First-principles data

Task: estimate the HSE06+D3(BJ) result for 2H-NbTe2.
Answer: density of states within about 0.4 eV of the Fermi level 0.657 states/eV per atom

Q: What does r²SCAN give for a neutral missing Ni atom (v_{Ni}) in α-K3NiO2 (24 atoms per supercell)?
A: The mean outward shift of the defect site's first shell of neighbours is 0.232 Å and the largest shift of a host atom is 0.862 Å.

Q: What does r2SCAN+SOC give for B2MoTaW2 (Cmmm)?
A: The density of states within about 0.4 eV of the Fermi level is 0.392 states/eV per atom.

Q: What does HISS give for the CoNi2Te2 (010) surface (Ibam) (20.7 Å thick film) (remark: doubtful: it includes the strain energy of another functional's geometry)?
A: The surface energy is 0.40 J/m2.

Task: estimate the PET-MAD-S 1.6 (machine-learned potential) result for BeCuSeTe (Cc).
Answer: shear modulus (Hill average) 17.35 GPa, Young's modulus (Hill average) 47.55 GPa, highest zone-centre vibration of the computed cell 493.4 cm⁻¹, energy of mixing from Be2SeTe and Cu2SeTe in the I-42d structure 42.04 meV/atom, Poisson's ratio (Hill average) 0.371 and longitudinal speed of sound in a polycrystal 3.927 km/s

Task: estimate the HSE result for Al2Co3Si (P4/mmm).
Answer: net moment 0.32 μB/atom

Task: estimate the PET-OMat-S (machine-learned potential) result for AsBa4 (Pm-3m).
Answer: energy of formation -0.43 eV/atom

Task: estimate the vdW-DF2 result for a neutral missing Sr atom (v_{Sr}) in Co2SrZn3 (P6/mmm) (36 atoms per supercell) (remark: doubtful: the moment doesn't fit the electron count, so bands are partly filled on this k-mesh).
Answer: net spin moment of the cell 1.341 μB and largest spin moment on one atom 0.957 μB

Task: estimate the r²SCAN result for a neutral missing Al atom (v_{Al}) (site 5 of 6) in AgAl6Cu2Ni (Cm) (30 atoms per supercell).
Answer: mean outward shift of the defect site's first shell of neighbours -0.070 Å and largest shift of a host atom 0.349 Å

Q: What does HSE give for the (0001) surface of La2O3 (R-3c) (7.7 Å film)?
A: The electron affinity is 0.74 eV.
Experiment gives La2O3 (P-3m1) an electron affinity of 1.9 eV.

Task: estimate the SevenNet-0 (machine-learned potential) result for Cl at the S position (Cl_{S}) (site 1 of 3) in AlBa2LiS4 (P2_1/m) (1 in every 16 substituted).
Answer: substitution energy -0.51 eV

Q: What does HSE give for the antiferroelectric CNNa (001) surface (4.9 Å thick film)?
A: The surface energy is 0.41 J/m2.

Task: estimate the r²SCAN result for Al8Pd7Si (Fd-3m) (widely separated impurity pair).
Answer: shortest distance between the two Si atoms 5.299 Å

Q: What does TASK give for the GaPt2SbTi2 (110) surface (I-42d) (10.7 Å thick film)?
A: The electron affinity is 3.77 eV.

Task: estimate the HSE result for Sc3Pt2Ga3 (P-62m).
Answer: density of states within about 0.2 eV of the Fermi level 0.440 states/eV per atom

Q: What does HSE give for BrHN2Sr4 (R-3m)?
A: The computed widest gap near the Fermi level is 2.934 eV and the computed gap between filled and empty levels is 2.934 eV.

Q: What does GGA-PBEsol give for UCu2P2 (P-3m1)?
A: The spin polarisation near the Fermi level is 99.05 % and the largest spin moment on one atom is 1.716 μB.
Measurements on it find an ordered moment of 2 μB (for U).

Task: estimate the rSCAN result for a neutral missing Si atom (v_{Si}) (site 2 of 3) in C2Ge3Si3 (Pmm2) (32 atoms per supercell).
Answer: density of states within about 0.4 eV of the Fermi level 0.138 states/eV per atom

Q: What does r²SCAN give for SnTi2 (I4/mmm)?
A: The density of states within about 0.2 eV of the Fermi level is 1.077 states/eV per atom and the mean Fermi velocity is 1.862 10⁵ m/s.

Task: estimate the HSEsol result for the Cl4F2Rb2V (110) surface (C2/m) (22.4 Å thick film).
Answer: electron affinity 4.53 eV

Q: What does GGA-PBEsol give for the Ni4Pt5 (001) surface (C2/m) (22.7 Å thick film)?
A: The surface energy is 2.29 J/m2.

Task: estimate the MS-PBEl result for Mo at the Ti position (Mo_{Ti}) in SbTa2Ti (P4_2/mmc) (1 in every 8 substituted).
Answer: density of states within about 0.4 eV of the Fermi level 0.874 states/eV per atom

Task: estimate the r²SCAN result for FeRu3Co2Ni2 (Fmm2) (remark: doubtful).
Answer: volume 12.1 Å³/atom

Q: What does LDA give for a nanosheet of AsClSe (C2/m) (1L nanosheet)?
A: The electron affinity is 5.02 eV.